| Formula | Symmetry | Case | Method | Remark | Result | lab value |
|---|---|---|---|---|---|---|
| orthorhombic InAgTeSe | #25 | - | MACE-MPA-0 (machine-learned potential) | - | incompressibility 38 GPa | - |
| rhombohedral BiSb | #160 | (11-20) surface plane, 4.5 Å thick film | PBE0@PBE | doubtful: the step to a band edge, which was taken from another method's bands, may not hold here | theoretical band gap 0.7 eV | - |
| NbIr2BiS8 | - | 2D sheet | LDA | doubtful | CBM depth below vacuum 5.9 eV | - |
| rhombohedral Al2Ga2ZnPt | #160 | (010) surface plane, 6.3 Å thick film | PW91 | - | workfunction 4.5 eV | - |
| hexagonal Al3Ir | #194 | (11-20) surface plane, 4.3 Å thick film | PBEsol | doubtful: it includes the strain energy of another functional's geometry | specific surface energy 1.5 J/m² | - |
| trigonal ordered In0.5Ga0.5N | #156 | neutral hydrogen in an interstitial position, 36-atom cell, chemical potentials of the pure elements | MACE-MPA-0 (machine-learned potential) | - | formation energy E_f 0.8 eV | - |
| orthorhombic Ta2MgO6 | #38 | - | PBEsol | - | Hill shear modulus 17.15 GPa; VRH Young's modulus 46.98 GPa; highest Gamma-point phonon wavenumber of the calculated cell 966.0 cm-1; Poisson's ratio (Voigt–Reuss–Hill average) 0.370; isotropic aggregate VP 3.998 km/s; S-wave velocity of the polycrystalline material 1.816 km/s | - |
| monoclinic Zn2MgS3 | #9 | (010) surface plane, 17.2 Å thick film | LDA | - | CBM depth below vacuum 3.6 eV | - |
| monoclinic InYBa2Te5 | #4 | selenium-for-tellurium substitution (next to 2 Y), site fraction 1/20 | PBE | - | theoretical largest eigenvalue gap in the neighborhood of the Fermi level 0.774 eV; theoretical occupied-unoccupied gap 0.774 eV | undoped InYBa2Te5 (Cmc21): band gap 1.36 eV (powder, diffuse reflectance) |
| triclinic Sn2S2SeTe | #1 | neutral vacant tellurium site (site 1 of 2), 24-atom cell, chemical potentials of the pure elements | vdW-DF2 | doubtful: it includes the strain energy of another functional's geometry | formation energy E_f -0.1 eV | - |
| Ti3CN2 | P-3m1 | neutral C vacancy, 24-atom cell | PBE | - | mean outward relaxation of the nearest neighbours around the defect 0.076 angstrom; maximum displacement of a host atom from its unrelaxed position 0.077 angstrom | - |
| cubic TaScSrBaO6 | #216 | - | PBEsol | - | formation energy -3.3 eV/atom | - |
| orthorhombic perovskite HfSrO3 | #62 | (001) surface plane, 11.5 Å thick film | PBE | - | ionisation energy 5.7 eV | - |
| tetragonal CuLi2S2 | #115 | neutral vacant lithium site (site 1 of 2), biaxially strained by -1.5% in the (001) plane (ordered-cell indices), supercell of 30 atoms | PBE | - | mean outward relaxation of the nearest neighbours around the defect 0.034 angstrom; maximum displacement of a host atom from its unrelaxed position 0.084 angstrom | - |
| tsumoite (BiTe) | - | neutral oxygen in an interstitial position, Te-rich limit, 36-atom supercell | PBE+D3(BJ) | doubtful | formation energy E_f -0.5 eV | - |
| hexagonal AlGaIn2O6 | #187 | cadmium-for-indium substitution, site fraction 1/6 | PBE | doubtful: it includes the strain energy of another functional's geometry | ΔE_sub 2.9 eV | - |
| tetragonal NbTi2N3 | #139 | (001) surface plane, 12.8 Å thick film | PBEsol | - | mean density of states in a window of roughly ±0.2 eV centred on EF 0.492 states/eV per atom | - |
| GeSSe | - | Cl substituting for S in a sheet, 1 in 12 | PBEsol | doubtful | ΔE_sub -1.1 eV | - |
| rhombohedral SnPb4Se4Te | #160 | - | PBEsol | - | theoretical occupied-unoccupied gap 0.109 eV | - |
| hexagonal NbV2N3 | #189 | - | PBE | - | atomic volume 10 Å³/atom | - |
| rhombohedral ordered ZnSe0.5Te0.5 | #160 | (11-20) surface plane, 8.3 Å thick film | r2SCAN | - | mean nearest-neighbour distance 2.458 angstrom; film thickness (nucleus to nucleus) 7.004 angstrom; minimum interatomic distance 2.389 angstrom | - |
| orthorhombic CrNiO4 | #63 | niobium-for-chromium substitution, 25% Nb doping | WC | - | total spin magnetic moment of the cell 7 Bohr magnetons; largest single-site spin moment (m_max) 1.305 Bohr magnetons | - |
| trigonal Hg2Cd4SSe5 | #156 | phosphorus-for-selenium substitution (site 5 of 5), site fraction 1/15 | PET-OMat-S (machine-learned potential) | - | ΔE_sub 1.5 eV | - |
| bcc V | - | - | PET-MAD-S 1.6 (machine-learned potential) | - | atomic volume 13 Å³/atom | volume 13.86 Å³/atom (diffraction) |